With r²SCAN0, we obtain for AuSe (space group C2/m) a lattice parameter a of 9.046 Å, a lattice parameter b of 3.658 Å, a lattice parameter c of 6.329 Å and a lattice angle β of 103.48 °. As measured, it has a = 8.363 Å (powder X-ray diffraction, on the paper's own axes).
Calculations on triclinic disilver dimolybdate with HSEsol yield a lattice parameter a of 5.989 Å, a lattice parameter b of 7.565 Å, a lattice parameter c of 7.610 Å, a unit cell angle ∠(b, c) of 111.80 °, a lattice angle β of 92.94 ° and an angle between the a and b axes of 111.67 °. In the lab, it shows a = 6.095, b = 7.501, c = 7.681 Å (single crystal, single-crystal XRD, on the paper's own axes).
Calculations on B₃KO₉Zn₄ (space group P2/c) with optB86b-vdW yield a lattice parameter a of 6.870 Å, a lattice parameter b of 5.020 Å, a lattice parameter c of 12.465 Å and a lattice angle β of 91.97 °.
Calculations on Fe₄P₁₂Pr (space group Im-3) with revPBE+D3 yield a lattice parameter a of 7.681 Å. In the lab, Fe4P12Pr (Im-3) shows a = 7.815 Å (X-ray diffraction).
With r2SCAN meta-GGA, we obtain for C14 Laves phase Fe₂Nb a lattice parameter a of 4.884 Å and a lattice parameter c of 7.947 Å. Experiment gives it a = 4.834, c = 7.88 Å (hexagonal).
With DFT (PBE), we obtain for zinc-blende boron antimonide a lattice parameter a of 5.272 Å.
Calculations on CsB3O5 (space group P212121) with LAK yield a lattice parameter a of 6.181 Å, a lattice parameter b of 8.518 Å and a lattice parameter c of 9.271 Å. Experimentally, it has a = 6.18, b = 8.48, c = 9.17 Å (diffraction, on the paper's own axes).
With revPBE+D3, we obtain for B1 praseodymium monoarsenide a lattice parameter a of 5.996 Å. Experimentally, PrAs (Fm-3m) has a = 5.997 Å (diffraction).
Calculations on fluorite-type praseodymium dihydride with r²SCAN0 yield a lattice parameter a of 5.552 Å. Experiment gives it a = 5.517 Å (fcc).
With r²SCAN0, we obtain for AgK₂S₄V (space group Fddd) a lattice parameter a of 5.838 Å, a lattice parameter b of 13.016 Å and a lattice parameter c of 22.190 Å. When AgK2S4V (Fddd) is measured, a = 5.807, b = 12.939, c = 22.296 Å (diffraction, on the paper's own axes).
With rev-vdW-DF2, we obtain for V2CAs (space group P63/mmc) a lattice parameter a of 3.098 Å and a lattice parameter c of 11.329 Å. Measurements on it find a = 3.11, c = 11.3 Å (MAX phase).
Calculations on FeOCl (space group Pmmn) with DFT (PBEsol) yield a lattice parameter a of 3.323 Å, a lattice parameter b of 3.641 Å and a lattice parameter c of 8.135 Å. In the lab, FeOCl (Pmmn) shows a = 3.302, b = 3.78, c = 7.917 Å (diffraction, on the paper's own axes).
Calculations on CdCl2-type nickelous iodide (space group R-3m) with DFT (PBEsol) yield a lattice parameter a of 3.844 Å and a lattice parameter c of 19.351 Å. Measurements on it find a = 3.892 Å (CdCl2 type).
Calculations on Yb (space group Fm-3m) with r2SCAN meta-GGA yield a lattice parameter a of 5.199 Å. Experimentally, Yb (Fm-3m) has a = 5.46 Å (fcc, 298 K).
Calculations on hcp technetium with BLYP yield a lattice parameter a of 2.795 Å and a lattice parameter c of 4.454 Å. Experimentally, it has a = 2.73 Å (hcp, 298 K).
With r²SCAN+D4, we obtain for Cs₂Ge₃Te₈Zn (space group P2₁2₁2₁) a lattice parameter a of 8.221 Å, a lattice parameter b of 13.465 Å and a lattice parameter c of 18.974 Å. In experiments on it, a = 8.134, b = 13.114, c = 18.826 Å (293 K, diffraction, on the paper's own axes).